Computed values

With B3PW91, we obtain for InAlAsSb (Pm, monoclinic) (uniaxially strained by +0.75% along [100]) (remark: doubtful: the run may have ended in a false, metastable or unconverged electronic or spin state) a calculated smallest direct gap of 0.252 eV.

With r²SCAN, we obtain for TiSiO4 (P2) (-1.2% uniaxial strain along [010]) (remark: doubtful) a mean electron mass of 1.86 m_e.

With MACE-MPA-0 (machine-learned potential), we obtain for Ag3Pd3Sb2 (I-4m2, tetragonal) a volume of 18 Å³/atom.

With PBE+D3(BJ), we obtain for VSnS4 (P3m1, trigonal) (-0.75% isotropic strain within the (0001) plane) a largest spin moment on one atom of 1.064 μB, an energy relative to the unstrained cell of 1.293 meV/atom and a mean in-plane stress, positive in tension of -1.272 GPa.

Calculations on PtNiAl3 (P3m1, trigonal) with GGA-PBEsol yield a lattice constant a of 4.109 Å, a lattice constant c of 5.040 Å, a density of 7.542 g/cm³ and a mean distance to the nearest neighbour of 2.472 Å.

With HSE06@PBE, we obtain for YInN2 (P4/nmm, tetragonal) (uniaxially strained by +0.8% along [110]) a calculated smallest direct gap of 1.873 eV.

Calculations on wurtzite AlSb (+2.25% isotropic strain within the (0001) plane) with LDA yield a strain normal to the (0001) plane of -1.054 %.

With WC, we obtain for bct Sn (I4/mmm, tetragonal) a volume of 26 Å³/atom. Measurements on it find a volume of 29.51 Å³/atom (diffraction).

With HSE06@PBE, we obtain for 2H-GaAs (+1% isotropic strain within the (10-10) plane) a calculated band gap of 1.0 eV. In the lab, unstrained GaAs (sphalerite, F-43m) shows a band gap of 1.43 eV (at Γ).

Calculations on vacancy-ordered double perovskite Rb2SnBr6 with r2SCAN0 yield a calculated smallest direct gap of 3.278 eV.

Calculations on TaNO (C2/m, monoclinic) with SevenNet-l3i5 (machine-learned potential) yield a volume of 14 Å³/atom. When TaNO (C2/m) is measured, the volume is 13.51 Å³/atom (diffraction).

With PBE+U, we obtain for RbNa3Mn2F12 (P-4m2) a largest spin moment on one atom of 2.970 μB.

Calculations on LaTiNO2 (Pmma, orthorhombic) with r²SCAN yield a lattice constant a of 5.621 Å, a lattice constant b of 3.854 Å, a lattice constant c of 5.682 Å, a density of 6.279 g/cm³ and a mean distance to the nearest neighbour of 2.083 Å.

Calculations on Hf3NiSi4 (Pm, monoclinic) (+2.25% isotropic strain within the (010) plane) with PW91+SOC yield a calculated band gap of 0.0 eV.

With PET-OMAD-S (machine-learned potential), we obtain for NbV4Si3 (I4/mcm) a bulk modulus of 185 GPa.

Calculations on SnSi2GeO8 (C2) with PET-OMat-S (machine-learned potential) (remark: without LO-TO splitting) yield a top optical phonon of 1060 cm-1.